DFT results

Formula  Space group  Case  Theory  Remark  Result  observed
monoclinic Sn2Si4C3Ge3  Cm, No. 8  -  PBEsol  -  a-axis lattice constant 15.84 Å; lattice parameter b 3.479 Å; lattice constant c 7.546 Å; crystal density 4.997 g/cc; average nearest-neighbor distance 2.080 Å; interaxial angle β in the conventional cell 105.2 degrees  -
VOCl  -  freestanding sheet  PBE  -  vacuum work function 5.26 eV  -
orthorhombic SnGeSSe  Pmc21, No. 26  freestanding sheet, 1-layer slab  LDA  -  calculated Eg 0.97 eV  -
MgSnS2  P4/mmm  (110) surface, 5.6 Å film  PBE  -  calculated Eg 0.91 eV  -
face-centered cubic Ni  -  (110) face, d_slab = 14.7 Å  LDA  -  electronic density of states near the Fermi level (within about 0.2 eV) 1.829 states/eV per atom; spin polarisation in the vicinity of the Fermi level -80.41 %; largest atomic spin magnetic moment 0.735 μ_B  -
WMo2S3Se3  Cm  sheet, 2 layers  optB86b-vdW  doubtful  ionization energy 5.05 eV  -
Sn2MgO3  Cmme  sheet, 1 layer  rev-vdW-DF2  -  average nearest-neighbor distance 2.115 Å; geometric thickness (center to center of the outermost atoms) 2.288 Å; a-axis lattice constant 5.470 Å; lattice parameter b 16.42 Å  -
LiC6  Cmmm  Zn substituting for Li, 1 in 4  PBEsol  -  a-axis lattice constant 4.286 Å; lattice parameter b 7.434 Å; lattice constant c 4.360 Å; ⟨dNN⟩ (dopant site, 12-fold coordination) 2.746 Å; change in cell volume per atom 17.92 %  -
GdScO3  Pnma  (100) surface, 8.7 Å film  PBE  -  conduction band minimum below the vacuum level 2.86 eV  -
hexagonal SnWSe4  P-6m2, No. 187  tantalum substitutional on tungsten (TaW), 1/4 substitution  rev-vdW-DF2  -  a-axis lattice constant 3.549 Å; lattice constant c 12.67 Å; ⟨dNN⟩ (dopant site, 6-fold coordination) 2.629 Å; change in cell volume per atom -0.249 %  -
Co2Fe  -  (0001) slab, ≈12-Å-thick layer, film plane {111} in the underlying cubic frame, outermost Co exchanged for Pt  LDA  -  vacuum work function 5.48 eV  -
AlCu  C2/m  (001) surface, 4.3 Å film  LDA  -  vacuum work function 4.82 eV  -
rocksalt AlAs  Fm-3m, No. 225  -  LDA  -  V/N 18.0 Å^3/atom  AlAs (F-43m): volume = 22.67 Å³/atom (diffraction)
trigonal BiNbCl  P3m1, No. 156  freestanding sheet, 1-layer slab  PET-OMAD-S (machine-learned potential)  doubtful: it includes the strain energy of another functional's geometry  heat of formation -0.52 eV atom⁻¹  -
tetragonal Al4Ba  I4/mmm, No. 139  (100) face, d_slab = 11.3 Å  PBEsol  -  average nearest-neighbor distance 2.827 Å; film thickness (nucleus to nucleus) 9.230 Å; separation of the closest pair of atoms 2.638 Å  -
trigonal Pd3P2S8  P-3m1, No. 164  -  HSE06@PBE  -  calculated Eg 2.52 eV  band gap = 2.0 eV (trigonal layered kagome, single crystal, optical transmittance)
monoclinic Mo3SeS5  Cm, No. 8  freestanding sheet, 1-layer slab  LDA  -  heat of formation -0.98 eV atom⁻¹  -
orthorhombic NiCoB2  Amm2, No. 38  -  PBEsol  -  bulk modulus B 305 GPa  -
orthorhombic SnTiSrBaO6  Pmmm, No. 47  -  rigid-ion Morse (force field)  -  V/N 13.1 Å^3/atom  -
rhombohedral ordered Mg0.8Cd0.2S  R3m, No. 160  (11-20) face, d_slab = 4.1 Å  revTPSS  -  calculated Eg (direct) 3.394 eV  -
orthorhombic Co3Mn  Pmmm, No. 47  (110) face, d_slab = 6.1 Å  r2SCAN  -  electronic density of states near the Fermi level (within about 0.2 eV) 0.812 states/eV per atom; spin polarisation in the vicinity of the Fermi level -65.54 %; largest atomic spin magnetic moment 3.875 μ_B  -
trigonal In4Te2SeS  P3m1, No. 156  bismuth substitutional on tellurium (BiTe) (site 1 of 2), at a (0001) biaxial strain of -1% (ordered structure's axes), site fraction 1/8  PBE+D3(BJ)  -  a-axis lattice constant 4.097 Å; lattice constant c 17.08 Å; ⟨dNN⟩ (dopant site, 3-fold coordination) 2.933 Å; change in cell volume per atom 0.543 %  -
rhombohedral AlBiO3  R3c, No. 161  (11-20) face, d_slab = 8.1 Å  PBE  -  conduction band minimum below the vacuum level 2.40 eV  -
orthorhombic CuCsO  Cmcm, No. 63  fluorine substitutional on oxygen (FO), with 12.5% fluorine  HSE06  -  calculated highest occupied to lowest unoccupied eigenvalue gap 1.205 eV; total spin moment ms of the cell 1 μ_B; largest atomic spin magnetic moment 0.215 μ_B  -
Cu5NiSn2  Pmm2  neutral Sn vacancy (site 1 of 2), 32-atom cell  PBE  -  electronic density of states near the Fermi level (within about 0.4 eV) 0.401 states/eV per atom  -
rhombohedral ordered Sn0.5Ge0.5  R-3m, No. 166  (0001) face, H-terminated 7.2 Å slab  PBEsol  doubtful: it includes the strain energy of another functional's geometry  surface formation energy with respect to the bulk and H2 molecules 0.424 J m-2  -
tetragonal MnLiAs  P4/nmm, No. 129  tin substitutional on arsenic (SnAs), with 25% tin  revPBE  not the ground state  electronic density of states near the Fermi level (within about 0.4 eV) 0.509 states/eV per atom; spin polarisation in the vicinity of the Fermi level -16.06 %; total spin moment ms of the cell 8.83 μ_B; largest atomic spin magnetic moment 2.195 μ_B  -
In2Ga2AsP3  R3m  neutral In vacancy (next to 1 As and 3 P), 32-atom cell, from the pure elements  PBE+D3(BJ)  doubtful: it includes the strain energy of another functional's geometry  E_form 3.52 eV  -
rhombohedral Hf2CN  R-3m, No. 166  -  AM05  -  electronic density of states near the Fermi level (within about 0.4 eV) 0.219 states/eV per atom  -
trigonal Ge2SbInS5  P3m1, No. 156  freestanding sheet, 1-layer slab  LDA  doubtful  ionization energy 5.84 eV  -
Ge-IV  -  (110) face, H-terminated 9.8 Å slab  revPBE  -  calculated Eg 0.00 eV  -
CuPt-ordered GaP0.5As0.5  -  -  r2SCAN  -  a-axis lattice constant 3.930 Å; lattice constant c 19.26 Å; crystal density 4.745 g/cc; average nearest-neighbor distance 2.384 Å; separation of the closest pair of atoms 2.361 Å  -